DFT results

r2SCAN predicts that tetragonal La₄AsTe₇ (space group P4̄m2) has a net magnetic moment of 0.0 μB/atom.

HSE06 gives a neutral vacancy on the S sublattice in orthorhombic Hg₂MgSe₂S (space group Cmc2₁) (S-rich) a formation energy of 2.4 eV.

r2SCAN predicts that vacancy-ordered double perovskite caesium hafnium iodide has a volume of 46 Å³/atom. In experiments on it, the volume is 43.46 Å³/atom (diffraction).

vdW-DF-cx gives Hf8Te7Se32S (space group C2/m) a density of 6.57 g/cm³ and an energy above competing phases of 79 meV/atom.

r2SCAN predicts that Y4BiSe2 (space group Cmcm) has an elongation of the equilibrium shape of 1.13, a flatness of the equilibrium shape of 1.05, a share of the equilibrium shape on its main form of face of 55 %, a mean surface energy of the equilibrium shape of 0.728 J/m², a formation energy of a 5 nm particle of -1.293 eV per atom and a sphericity of the equilibrium shape of 0.89.

r2SCAN predicts that orthorhombic Rh₄ScSi₂ (space group Pnma) has a bulk modulus of 217 GPa.

r2SCAN gives triclinic InY₃O₆ (space group P1) an electronic permittivity by r2SCAN of 3.84.

r2SCAN+rVV10 predicts that BiInSe3 (space group R3m) has a bulk modulus of 35 GPa.

r2SCAN gives orthorhombic ScAsS (space group Pnma) a bulk modulus of 96 GPa.

HSE06 gives tetragonal UCa₃N₄ (space group I4/mmm) a formation energy of -1.4 eV/atom.

r2SCAN gives the (1 1 1) surface plane of cubic Co₂SiO₄ (cobalt(II) orthosilicate) (space group Fd3̄m) a surface energy of 1.5 J/m2.

the study of a defect (r2SCAN+rVV10, against HSE06's band edges) gives interstitial S in In5SnSb3Te (space group P1) a defect's formation energy in mid-gap, under the growth that favours it of 1.89 eV and an interstitial's formation energy in mid-gap, from its element of 0.43 eV.

r2SCAN+rVV10 predicts that triclinic BiSeS₅ (space group P1) has a net magnetic moment of 0.0 μB/atom.

r2SCAN predicts that KMg2Au3 (space group Cmcm) has a volume of 24 Å³/atom.

HSE06 predicts that monoclinic V₃SnO₈ (space group P2) has a net magnetic moment of 0.2 μB/atom.

r2SCAN+rVV10, for its lowest face predicts that monoclinic Hf₂Te (space group C2/m) has a surface energy of 0.81 J/m² and a work function of 3.41 eV.

r2SCAN+U ΔSCF, scaled to measurement predicts that dolomite-type SrSnB₂O₆ has an estimated energy of Ce³⁺'s lowest 4f-5d absorption of 3.99 eV.

r2SCAN predicts that MgIrSn (space group Pnma) has a shear modulus of 41 GPa and a Young's modulus of 108 GPa.

r2SCAN predicts that tetragonal InPd₇Ge₂ (space group I4/mmm) has a formation energy of -0.5 eV/atom.

r2SCAN gives tetragonal RuLiSb (space group P4/nmm) a density of 6.70 g/cm³, an energy above competing phases of 28 meV/atom, a cohesive energy of 3.87 eV/atom and a states at Fermi level of 0.38 per eV per atom.

r2SCAN predicts that the (0 0 1) surface plane of orthorhombic BaCu₂SnS₄ (copper barium tin sulfide) (space group I222) has a surface energy of 0.3 J/m2.

r2SCAN predicts that the (210) surface of antiperovskite Sr3SnO (space group Pm-3m) has a work function of 2.7 eV.

r2SCAN+rVV10 predicts that the (1 3 0) surface plane of monoclinic GaSb₁₅Br₄₈ (space group Cm) has a surface energy of 0.2 J/m2.

BEEF-vdW predicts that tetragonal Hf₂CoN₂ (space group I4/mmm) (compare: mixture) has a formation energy in BEEF-vdW of -1.317 eV per atom, a spread of the formation energy over BEEF-vdW's ensemble of 0.182 eV per atom, a spread of the energy above the mixture of its competing phases of 13 meV per atom and a share of the ensemble in which it lies below the mixture of its competing phases of 86 %.